Calculated properties

## Al4AsB2N5 (P3m1)
DFT-HSE06 results
theoretical band gap: 0.00 eV

## C14H9I (Pnma), at 6 GPa
HSE06+D3(BJ) results
remark: doubtful: the cell isn't fully relaxed
theoretical band gap: 2.86 eV

## Ba2IrO4 (P2/m)
DFT-HSE06 results
remark: doubtful
theoretical band gap: 1.09 eV
lab value: Ba2IrO4 (I4/mmm): band gap = 0.11 eV (film, 295 K, optical absorption edge)

## Hf3PdSb2Zr3 (P-62m), +3% biaxial strain in the (0001) plane
DFT-HSE06 results
theoretical band gap: 0.00 eV

## ordered Ge1.25Si1.75C (Pm), at 20 GPa
DFT-HSE06 results
theoretical band gap: 0.00 eV

## Ba2Cl2O2Zn (C2/m)
DFT-PBEsol results
remark: doubtful: two programs disagree under PBEsol
theoretical band gap: 3.85 eV

## S2SeZn3 (P6_3mc), at 2 GPa
DFT-PBEsol results
theoretical band gap: 1.66 eV

## Al7Co2Mn2 (C2/m), -1% biaxial strain in the (001) plane
DFT-r2SCAN results
theoretical band gap: 0.00 eV

## Au4LaPb3 (P4/mmm)
DFT-HSE06 results
theoretical band gap: 0.00 eV

## Ba3SrPb2O8 (Amm2)
DFT-r2SCAN results
theoretical band gap: 1.75 eV

## Se3Ta2 (P2_1/m), +3% biaxial strain in the (001) plane, other dimensions held
HISS results
theoretical band gap: 0.00 eV

## GaIn7S3Se5 (P3m1), at 3 GPa
r2SCANh results
theoretical band gap: 1.35 eV

## CrAu6In (P4/mmm), spins ferromagnetic
DFT-PBEsol results
theoretical band gap: 0.00 eV

## InO4W (P-3m1), -2% biaxial strain in the (10-10) plane
optB88-vdW results
theoretical band gap: 3.83 eV

## Ni9Pd2Pt (P4/mmm)
r2SCAN+rVV10 results
theoretical band gap: 0.00 eV

## indium monoselenide (C2/m), -1.5% biaxial strain in the (100) plane, other dimensions held
HSE06+D3 results
theoretical band gap: 2.00 eV
lab value: unstrained InSe (γ (InSe-I)): band gap = 1.27 eV (298 K)

## AlB4N5 (I-4m2)
TASK results
theoretical band gap: 4.43 eV

## Cd2K2SrTe4 (C2/m)
DFT-r2SCAN results
theoretical band gap: 1.74 eV

## C14H6Br2O2 (P-1), at 8 GPa
optB86b-vdW results
theoretical band gap: 0.84 eV

## epsilon-titanium monoxide, -1.5% biaxial strain in the (0001) plane
DFT-HSE06 results
theoretical band gap: 0.00 eV

## Ba3O7Ti2 (Imm2), -1% biaxial strain in the (010) plane
LDA+U results
theoretical band gap: 2.35 eV

## C10F8 (P21/c), at 0.5 GPa
TM results
theoretical band gap: 3.08 eV

## N3Ti2Zr (I4/mmm), -2.25% uniaxial strain along [110]
MVS results
theoretical band gap: 0.00 eV

## indium bismuthide (P4/mmm), at 4 GPa
DFT-HSE06 results
theoretical band gap: 0.00 eV